r²SCAN gives a Ni substitutional on Ru in rhombohedral IrRu (No. 166) (site fraction 1/16) a DOS within ~0.4 eV of EF of 0.926 states/eV per atom. PBE+D3(BJ) gives neutral antisite Ta on the Mo sublattice in trigonal MoS2Se2Ta (No. 156) (simulation box of 24 atoms) a DOS within ~0.4 eV of EF of 0.475 states/eV per atom. r2SCAN+rVV10 gives a Co substitutional on Pt in CaF2-type Ga2Pt (site fraction 1/8) (remark: doubtful) a DOS within ~0.4 eV of EF of 0.431 states/eV per atom. PBEsol predicts that a neutral Sn monovacancy in cubic HgNa2Sn (No. 216) (simulation box of 32 atoms) has a DOS within ~0.4 eV of EF of 0.245 states/eV per atom. PBE gives neutral antisite Si on the Pd sublattice in monoclinic Co2PdPtSi4 (No. 6) (simulation box of 32 atoms) a DOS within ~0.4 eV of EF of 0.304 states/eV per atom. revPBE+D3(BJ) predicts that monoclinic ordered Si0.5Sn0.5 (No. 8) has a DOS within ~0.4 eV of EF of 0.067 states/eV per atom. PBEsol predicts that a neutral Si monovacancy (site 3 of 4) in monoclinic ordered Sn0.1Si0.4Ge0.5 (No. 8) (simulation box of 30 atoms) has a DOS within ~0.4 eV of EF of 0.211 states/eV per atom. r2SCAN+rVV10 predicts that rhombohedral C3N4Ti7 (No. 160) has a DOS within ~0.4 eV of EF of 0.307 states/eV per atom. optB86b-vdW gives Td-Te2W a DOS within ~0.4 eV of EF of 0.294 states/eV per atom. rSCAN predicts that substitutional Al (site 1 of 2) in R8 Ge (No. 148) (site fraction 1/32) has a DOS within ~0.4 eV of EF of 0.118 states/eV per atom. WC gives a P substitutional on C (next to 3 Nb and 3 Ta) in trigonal C3NbTa2 (No. 164) (site fraction 1/12) a DOS within ~0.4 eV of EF of 0.340 states/eV per atom. PW91 gives a Sc substitutional on Nb (site 1 of 3) in trigonal CNbTa (No. 156) (Sc doping level: 16.7%) a DOS within ~0.4 eV of EF of 0.469 states/eV per atom. PBE gives neutral antisite Zn on the Pd sublattice (site 1 of 2) in orthorhombic Pd2Zn (No. 62) (simulation box of 24 atoms) a DOS within ~0.4 eV of EF of 0.354 states/eV per atom. TPSS gives a neutral O interstitial in RuRh (R-3m) (32-atom cell) a DOS within ~0.4 eV of EF of 1.152 states/eV per atom. PBEsol predicts that HfNbCN (R3m) has a DOS within ~0.4 eV of EF of 0.314 states/eV per atom. PBE predicts that monoclinic C3N3Nb5Ti (No. 8) has a DOS within ~0.4 eV of EF of 0.395 states/eV per atom, a G_VRH of 171.5 GPa, a polycrystalline Young's modulus (Hill) of 428.5 GPa and a Hill-averaged Poisson ratio of 0.249. PBE gives face-centered cubic Au a DOS within ~0.4 eV of EF of 0.312 states/eV per atom, a G_VRH of 18.61 GPa, a polycrystalline Young's modulus (Hill) of 53.47 GPa, a C11 of 155.1 GPa, a C12 of 133.1 GPa and a C44 of 26.45 GPa. Experimentally, it has a shear modulus of 27 GPa, a Young's modulus of 80 GPa, a C11 of 190 GPa, a C12 of 157 GPa (fcc) and a C44 of 42 GPa (fcc, 298 K). PBE predicts that a neutral Si monovacancy (site 7 of 7) in triclinic C5Ge2Si7 (No. 1) (simulation box of 28 atoms) has a DOS within ~0.4 eV of EF of 0.145 states/eV per atom. PBE gives N substituting for C (next to 3 Si and 1 W) in WSiC2 (P3m1) (1 in 18) a DOS within ~0.4 eV of EF of 0.334 states/eV per atom. r²SCAN predicts that a Zr substitutional on Ti in cubic MoTi (No. 221) (site fraction 1/16) has a DOS within ~0.4 eV of EF of 1.465 states/eV per atom. WC gives tetragonal B2Nb3 (No. 127) a DOS within ~0.4 eV of EF of 0.320 states/eV per atom. PBE predicts that a Cr substitutional on Nb (12-fold site) in orthorhombic B4Nb3 (No. 71) (-2% equibiaxial strain parallel to (001), Cr doping level 16.7%) has a DOS within ~0.4 eV of EF of 0.358 states/eV per atom, a spin polarisation near the Fermi level of 6.34 %, a total magnetization of the cell of 1.024 μB and a maximum local spin moment of 1.008 μB. PBE gives a neutral W monovacancy (site 1 of 3) in monoclinic GeSi7TaW3 (No. 8) (simulation box of 36 atoms) a DOS within ~0.4 eV of EF of 0.244 states/eV per atom. PBE predicts that a B substitutional on N in hexagonal AlNZr2 (No. 194) (site fraction 1/8) has a DOS within ~0.4 eV of EF of 0.380 states/eV per atom.